First-principles data

Within rev-vdW-DF2, rhombohedral Sn8S3SeTe4 (R-3m) is found to have a volume of 29.7 Å³ per atom. tetragonal cobalt disilicide (I4/mcm) (pressurized to 4.5 GPa) was studied in r2SCAN, where its volume equals 11.6 Å³ per atom. In the lab, CoSi2 (Fm-3m) at ambient pressure shows a volume of 12.87 Å³/atom (diffraction). tetragonal K5NaO2Po (P4/mmm) was studied in optB88-vdW, where its volume equals 31.8 Å³ per atom. orthorhombic Ti2NbAl9 (Fmmm) was studied in r2SCAN+D3(BJ), where its volume equals 15.4 Å³ per atom. tetragonal Zn2SnSe4 (I-4) was studied in SevenNet-l3i5+D3(BJ) (machine-learned potential), where its volume equals 25.0 Å³ per atom. hexagonal Ta3In3Al2 (P-62m) was studied in HSE06, where its volume equals 18.6 Å³ per atom. tetragonal Ba2ScO3F (P4/nmm) was studied in SevenNet-l3i5 (machine-learned potential), where its volume equals 17.4 Å³ per atom. Within r2SCAN+SOC, Sc4Sb3S (Cmmm) is found to have a volume of 23.5 Å³ per atom.